{"compound": "PtRu₂NiGe₄", "space_group": "Pm, #6", "method": "hybrid DFT (HSE06)", "theoretical band gap [eV]": 0.00}
{"compound": "YB₂C", "space_group": "Pmma, #51", "method": "hybrid DFT (HSE06)", "theoretical band gap [eV]": 0.00}
{"compound": "Y₂CoMnCSi₂", "space_group": "Cm, #8", "method": "AM05", "theoretical band gap [eV]": 0.00}
{"compound": "chalcopyrite AgAlS2", "space_group": "I-42d", "expt.": "band gap 3.13 eV (chalcopyrite)", "method": "HSE12", "theoretical band gap [eV]": 3.56}
{"compound": "OsGaO₄", "space_group": "P2₁/c, #14", "system": "-1% biaxial strain parallel to (100)", "method": "v2-sregTM", "theoretical band gap [eV]": 0.00}
{"compound": "RbAlP", "space_group": "C2/m, #12", "system": "uniaxial [010] strain of -1.6%", "method": "DFT (r2SCAN)", "theoretical band gap [eV]": 0.97}
{"compound": "Cs₂Mg₂KTlTe₄", "space_group": "Cm, #8", "system": "shear strain of +3% between the [100] and [010] directions", "method": "hybrid DFT (HSE06)", "theoretical band gap [eV]": 2.34}
{"compound": "CoInAlSe₄", "space_group": "I-4, #82", "method": "CAM-B3LYP", "theoretical band gap [eV]": 5.05}
{"compound": "TaPt2S3Se3", "space_group": "Cm", "system": "+1.2% biaxial strain in the (100) plane", "method": "HSE06+D3(BJ)", "theoretical band gap [eV]": 0.00}
{"compound": "NiCo₃Ge₃Si", "space_group": "R3, #146", "method": "hybrid DFT (HSE06)", "theoretical band gap [eV]": 0.00}
{"compound": "Ca2SnSe4", "space_group": "Cmmm", "method": "GW (G0W0 from r2SCAN)", "theoretical band gap [eV]": 1.64}
{"compound": "rhombohedral graphite (C)", "space_group": "R-3m, #166", "system": "+1% [11-20] uniaxial strain, lateral dimensions fixed", "expt.": "unstrained C (phase not stated): band gap 5.3 eV", "method": "r2SCAN+rVV10", "theoretical band gap [eV]": 0.00}
{"compound": "NiO", "space_group": "Fm-3m, #225", "expt.": "band gap 4.0 eV (rocksalt (cubic))", "method": "revTPSS", "remark": "not the ground state", "theoretical band gap [eV]": 0.00}
{"compound": "NbPtAl", "space_group": "P-62m, #189", "method": "PBEsol+DMFT", "theoretical band gap [eV]": 0.00}
{"compound": "PbSrBiSbO6", "space_group": "F-43m", "system": "on the lattice of BaSrBiSbO6", "method": "MS-PBEl", "theoretical band gap [eV]": 1.41}
{"compound": "SrPbW2S8", "space_group": "I-4", "method": "r2SCAN+rVV10", "theoretical band gap [eV]": 1.38}